DFT-PBEsol run on CdRuNi2C (space group P4/mmm, no. 123), under uniaxial strain of +3% in the [100] direction finished: DOS near E_F (about ±0.2 eV) = 0.448 states/eV per atom, energy relative to the unstrained structure = 8.161 meV/atom, tension-positive uniaxial stress = 7.139 GPa
DFT-PBEsol run on TaFeRh6 (space group P4/mmm, no. 123) finished: DOS near E_F (about ±0.2 eV) = 0.728 states/eV per atom, spin polarisation in the vicinity of the Fermi level = 16.56 %, max. atomic spin moment m_s = 2.942 Bohr magnetons
DFT-r2SCAN run on Sb2GaP2As (space group I4mm) finished: DOS near E_F (about ±0.2 eV) = 0.238 states/eV per atom
TM run on Rh6IrPt (space group P4/mmm, no. 123) finished: DOS near E_F (about ±0.2 eV) = 1.286 states/eV per atom
r2SCAN+rVV10 run on Pt4Ag3Sn (space group I4/mmm) finished: DOS near E_F (about ±0.2 eV) = 0.321 states/eV per atom
DFT-PBEsol run on Ba2CoUO6 (space group Fm-3m, no. 225) (remark: doubtful) finished: DOS near E_F (about ±0.2 eV) = 0.556 states/eV per atom, spin polarisation in the vicinity of the Fermi level = -97.44 %
mBEEF run on SrPd2AsP3 (space group Imm2), +1.6% biaxial strain in the (010) plane finished: DOS near E_F (about ±0.2 eV) = 0.224 states/eV per atom, energy relative to the unstrained structure = 5.142 meV/atom, avg. in-plane stress (+ = tension) = 2.465 GPa
DFT (LDA) run on C54 TiGe2, (010)-plane biaxial strain: -0.5% finished: DOS near E_F (about ±0.2 eV) = 0.363 states/eV per atom
DFT-r2SCAN run on ordered Ta0.5Nb0.5W0.5Mo0.5 (space group F-43m, no. 216), [001] axis strained by +2.25%, remaining dimensions unchanged finished: DOS near E_F (about ±0.2 eV) = 0.676 states/eV per atom, average Fermi velocity = 7.062 10⁵ m/s, energy relative to the unstrained structure = 9.208 meV/atom, tension-positive uniaxial stress = 7.792 GPa
HSE12s run on Ti2WB2 (space group P4/mbm, no. 127) finished: DOS near E_F (about ±0.2 eV) = 0.339 states/eV per atom
DFT-PBEsol run on TlErS2 (space group P63/mmc, no. 194) finished: DOS near E_F (about ±0.2 eV) = 1.532 states/eV per atom, spin polarisation in the vicinity of the Fermi level = -93.66 %, max. atomic spin moment m_s = 2.708 Bohr magnetons
DFT (LDA) run on SrPd2GeP (space group I4mm) finished: DOS near E_F (about ±0.2 eV) = 0.468 states/eV per atom
HSE12 run on CaO2 (space group Fm-3m, no. 225) (remark: doubtful: a missing or small moment may come from starting with too little spin, or none) finished: DOS near E_F (about ±0.2 eV) = 1.529 states/eV per atom, average Fermi velocity = 3.020 10⁵ m/s
DFT-PBEsol run on Mg5Pd4Pt (space group P4/mmm, no. 123), sheared by +2.25% between the [100] and [001] axes (remark: doubtful) finished: DOS near E_F (about ±0.2 eV) = 0.251 states/eV per atom
MGGAC run on CrSi (space group P21/c, no. 14), under uniaxial strain of -1% in the [100] direction finished: DOS near E_F (about ±0.2 eV) = 0.563 states/eV per atom
DFT (LDA) run on Nb5MoSi2 (space group P-4m2, no. 115), fixed V5MoSi2 cell finished: DOS near E_F (about ±0.2 eV) = 0.778 states/eV per atom
OFR2 run on Nb5Mn4Ru (space group P4/mmm, no. 123) (remark: doubtful: the average over energy may be far from the value at the Fermi level itself, and can even change the other way) finished: DOS near E_F (about ±0.2 eV) = 0.458 states/eV per atom
TM run on NbCo3Al2 (space group P4/mmm) finished: DOS near E_F (about ±0.2 eV) = 0.493 states/eV per atom
DFT-HSE06 run on fcc Co, [001] axis strained by -3%, remaining dimensions unchanged finished: DOS near E_F (about ±0.2 eV) = 0.416 states/eV per atom, spin polarisation in the vicinity of the Fermi level = -53.42 %, max. atomic spin moment m_s = 1.966 Bohr magnetons; vs observed: Co (cubic close-packed (fcc), nanocrystalline, Fm-3m): ordered moment = 1.8 μB (film, 21.6 nm, for Co, 300 K, SQUID magnetometry)
DFT-r2SCAN run on Sr2Ni6Sn (space group C2/m, no. 12), [100] axis strained by +1%, remaining dimensions unchanged finished: DOS near E_F (about ±0.2 eV) = 0.877 states/eV per atom, energy relative to the unstrained structure = 0.677 meV/atom, tension-positive uniaxial stress = 1.088 GPa
DFT-HSE06 run on SnS (space group P-6m2, no. 187) finished: DOS near E_F (about ±0.2 eV) = 0.159 states/eV per atom, average Fermi velocity = 8.205 10⁵ m/s
WC run on NpPd2Si2 (space group I4/mmm, no. 139) (remark: not the ground state) finished: DOS near E_F (about ±0.2 eV) = 1.822 states/eV per atom, spin polarisation in the vicinity of the Fermi level = 61.55 %, max. atomic spin moment m_s = 3.387 Bohr magnetons
r2SCAN+rVV10 run on Nb5Ni2 (space group I4/mmm, no. 139), pressurized to 16 GPa finished: DOS near E_F (about ±0.2 eV) = 0.901 states/eV per atom
vdW-DF-cx run on LaYAl2 (space group P4/mmm, no. 123) finished: DOS near E_F (about ±0.2 eV) = 0.404 states/eV per atom, average Fermi velocity = 4.611 10⁵ m/s